[DFT-r2SCAN] Sn2Cu2Ba in C2/m: reflectance (450 nm) = 47 %, reflectance (550 nm) = 51 %, reflectance (633 nm) = 46 %, reflectance (650 nm) = 45 %
[DFT-HSE06] CaSr3Ba2S6 in C2/m: theoretical band gap = 3.29 eV
[DFT-r2SCAN] UAgCa2S5 in Cmc21: nearest neighbours (Ag–S) = 2.49 Å, nearest neighbours (U–S) = 2.54 Å, nearest neighbours (Ca–S) = 2.79 Å
[DFT-r2SCAN] Ni3SrSi2 in P63/mmc: width of hyperbolic range = 1.30 eV, mean interband ε2 from 800 to 2500 nm = 14
[DFT-r2SCAN] SnGa3In6 in R32: mean Bader basin volume (In) = 25.9 Å³, mean Bader basin volume (Ga) = 21.6 Å³, mean Bader basin volume (Sn) = 28.9 Å³
[DFT-r2SCAN] Tl2Hg2Ba in P42/mnm: volume = 30.5 Å³ per atom [expt.: volume 28.95 Å³/atom (293 K, diffraction)]
[DFT-r2SCAN] Sc6RhAu5 in Cmmm: wavelength (dip in reflectance) = 510 nm, reflectance (dip in reflectance) = 24 %
[r²SCAN+rVV10] Ba2Ca2SbAsO in I4mm: gap slope with pressure = -57.9 meV/GPa, theoretical gap slope with log volume = 2.75 eV, theoretical least direct gap slope with log volume = 2.75 eV, hydrostatic bulk modulus = 47.4 GPa
[DFT-r2SCAN] NiCoMg in Amm2: theoretical band gap = 0.00 eV
[DFT-r2SCAN] NpPa2O7 in R-3m: mean Bader charge (Pa) = 3.01 e, mean Bader charge (Np) = 2.55 e, mean Bader charge (O) = -1.22 e
[r²SCAN+rVV10] HfBa2Se4 in P21/m: elastic constant (C11) = 50.0 GPa, elastic constant (C12) = 14.5 GPa, elastic constant (C13) = 28.4 GPa, elastic constant (C22) = 47.3 GPa, elastic constant (C23) = 15.8 GPa, elastic constant (C33) = 65.0 GPa
[DFT-r2SCAN] Zn3LaP3 in P63/mmc: distance to the next valence band = 0.00 eV
[DFT-HSE06] CuSrPS4 in I-4: theoretical band gap = 3.15 eV
[r²SCAN+U] FeMg2SbO6 in P21/m: distance to the next valence band of its spin = 0.00 eV
[DFT-r2SCAN] Zn6Sr5 in Cmmm: electrons per atom (filled shells, Zn 3d) = 10, band centre from the Fermi level (filled shells, Zn 3d) = -7.35 eV
[DFT-r2SCAN] Ni4YAs2 in R-3m: formation energy = -0.59 eV per atom
[DFT-r2SCAN] MnCo3Sb12 in R-3: formation energy = -0.11 eV per atom
[DFT-r2SCAN] In2ScY in Fm-3m: mean Bader basin volume (Y) = 17.8 Å³, mean Bader basin volume (Sc) = 14.3 Å³, mean Bader basin volume (In) = 32.8 Å³
[r²SCAN+U] FeGe2O4 in Imma: energy above hull = 397 meV/atom, density = 5.31 g/cm³
[DFT-r2SCAN] Mg2FeRh5B2 in P4/mbm: field gradient Vzz (Mg) = -0.40 ×10²¹ V/m², field gradient's asymmetry (Mg) = 0.01, quadrupole coupling size (Mg) = 1.93 MHz, highest NQR line (Mg) = 0.579 MHz, field gradient Vzz (Fe) = -2.44 ×10²¹ V/m², field gradient's asymmetry (Fe) = 0.48
[r²SCAN+rVV10] Cs3Na2SnP3 in Cmce: volume = 31.0 Å³ per atom
[r²SCAN+U shifted to the HSE06 gap] CsU2P3O12 in P21/c: onset of direct absorption at 1 per μm = 3.82 eV, theoretical onset above band gap = 0.65 eV, onset of direct absorption at 10 per μm = 5.98 eV, direct absorption at 589 nm = 0.00 per μm, efficiency of an ideal solar cell 0.5 μm thick by direct absorption = 1.1 %
[DFT-r2SCAN] Au2YLa in P4/mmm: plasma frequency = 4.97 eV, rms Fermi velocity = 6.34 ×10⁵ m/s, resistivity times mean free path = 13.2 ×10⁻¹⁶ Ω m², lowest plasma frequency = 4.71 eV, highest plasma frequency = 5.46 eV, resistivity times mean free path along best axis = 11.0 ×10⁻¹⁶ Ω m²
[DFT-r2SCAN] PtMg2Sc in Cmcm: interband ε2 (0.5 eV) = 85, interband ε2 (0.75 eV) = 49, interband ε2 (1 eV) = 29, interband ε2 (1.25 eV) = 23, interband ε2 (1.5 eV) = 21, interband ε2 (2 eV) = 15